Calculated properties

Compound & Space group & Method & Remark & Result & experiment \\
\hline
tetragonal HfZrPd$_{2}$Cu$_{2}$Al$_{2}$ & P$\bar{4}$m2, no. 115 & r2SCAN & metallic, and in good metals electrons carry most of the heat & electronic thermal conductivity from the Wiedemann–Franz law at room temperature 20 W/(m·K); K/G 3.93; compressional wave velocity 4.86 km s⁻¹; sound velocity v$_{T}$ (shear mode) 2.12 km s⁻¹; Debye sound velocity v$_{D}$ 2.39 km s⁻¹; Debye temperature T$_{D}$ 284 K; κ$_{ph}$,min 0.81 W/(m·K) & - \\
orthorhombic CuF$_{2}$ & Pbcn, no. 60 & r2SCAN+U & - & highest spin moment in any atom-centred sphere 0.80 μ_B; E(best non-AM order) − E(best AM order) -1.9 meV per magnetic atom & CuF2 (P21/c): ordered moment 0.75 μB (for Cu, at 1.9 K, by neutron diffraction, on a powder) \\
rhombohedral Au$_{2}$GeTe & R$\bar{3}$m, no. 166 & r2SCAN & - & DOS(E$_{F}$) 0.45 per eV per atom & - \\
tetragonal HfCrIr$_{2}$ & P4/mmm, no. 123 & r2SCAN & - & calculated band gap in the presence of spin-orbit coupling 0.00 eV & - \\